First-principles data

compound	space group	case	functional	volume [Å³ per atom]	expt.
fluorite-type ScH2	-	-	DFT (LDA)	8.5	volume = 9.12 Å³/atom (diffraction)
yttrium scandium nitride Y3Sc4N7	C2/m	C2/m-type order, 43% pairs of dissimilar atoms	DFT (PBE)	12.9	-